DFT results

Formula & Space group & System & observed & Method & Remark & Result \\
\hline
In2GaAlAs4 & Cm, #8 & - & - & DFT-r2SCAN & - & lattice parameter a 13.79 angstrom; b 4.155 angstrom; c-axis lattice parameter 7.225 angstrom; crystal density 5.100 g/cm^3; average nearest-neighbor distance 2.502 angstrom; β angle of the conventional unit cell 99.89 degrees \\
LaZrNO2 & Pmma, #51 & under an applied pressure of 2.5 GPa & - & SevenNet-l3i5 (machine-learned potential) & - & mean atomic volume 14.6 A^3/atom \\
ordered MoS1.5Se0.5 & - & 2D form, uniaxial strain of -0.75% parallel to the shortest primitive vector & - & SCAN & doubtful & conduction band minimum below the vacuum level 4.10 eV \\
RbScRu2O6 & I-42m, #121 & - & - & DFT-PBE & - & calculated energy band gap 0.00 eV \\
rutile vanadium dioxide & - & - & volume 9.77 Å³/atom (diffraction) & DFT-PBEsol & - & mean atomic volume 9.6 A^3/atom \\
cubic perovskite rubidium cadmium trifluoride & - & cell parameters taken from KCdF3 & - & DFT-PBEsol & - & lowest zone-center optical phonon frequency (negative if imaginary) 59.71 cm^-1 \\
Al2Ga2P2AsSb & Cm, #8 & (100) plane strained biaxially by -1.5%, remaining dimensions unchanged & - & DFT-PBEsol & - & average nearest-neighbor distance 2.388 angstrom; shortest bond length from As to its first coordination sphere 2.394 angstrom; maximum distance from As to its first-shell neighbors 2.459 angstrom \\
NiCu2Zn & P4/mmm, #123 & uniaxially strained by +3% along [001] & unstrained NiCu2Zn (P4/mmm): volume 12.01 Å³/atom (diffraction) & DFT-PBEsol & - & mean atomic volume 11.5 A^3/atom \\
ordered SnSe0.75S1.25 & Cm, #8 & - & SnSe0.75S1.25 (alloy, P-3m1): optical gap 1.71 eV (300 K, piezoreflectance) & PBE0@PBE & - & calculated smallest valence-to-conduction band gap at the same k-point 2.369 eV \\
Mg2Cu & P6222 & -2% uniaxial strain along [1-100] & unstrained Mg2Cu (Fddd): band gap 0 eV (metallic, no gap) & DFT-PBEsol & - & calculated energy band gap 0.00 eV \\
PdAu3Sn2 & C2/m & +1.5% biaxial strain in the (001) plane, other dimensions held & - & DFT-PBE & - & density of states within about 0.4 eV of the Fermi energy 0.396 states/eV per atom; strain-induced change in total energy 4.753 meV/atom; mean in-plane stress (negative in compression) 2.340 GPa \\
ordered Hf0.25Ti0.75N & P4/mmm, #123 & -0.5% isotropic strain within the (001) plane & - & DFT-PBE & - & mean atomic volume 10.2 A^3/atom \\
MgZn2O3 & Cm, #8 & uniaxially strained by +2% along [010] & - & rigid-ion Morse (force field) & - & mean atomic volume 11.8 A^3/atom \\
Cd2SnZnO4 & Pm, #6 & -1.2% isotropic strain within the (001) plane & - & r2SCAN+D3(BJ) & - & strain-induced change in total energy 1.552 meV/atom; mean in-plane stress (negative in compression) -1.358 GPa \\
Ge4S2SeTe & Pm, #6 & -1% isotropic strain within the (001) plane & - & rev-vdW-DF2 & doubtful & lattice parameter a 4.434 angstrom; maximum distance from Te to its first-shell neighbors 3.388 angstrom \\
CuIn2PS2 & I-4m2 & - & - & PET-MAD-S 1.6 (machine-learned potential) & - & polycrystalline shear modulus in the Voigt-Reuss-Hill approximation 26.93 GPa; Young's modulus (Voigt–Reuss–Hill average) 71.39 GPa; single-crystal elastic constant C11 118.5 GPa; single-crystal elastic constant C12 34.14 GPa; single-crystal elastic constant C13 56.60 GPa; single-crystal elastic constant C33 83.54 GPa \\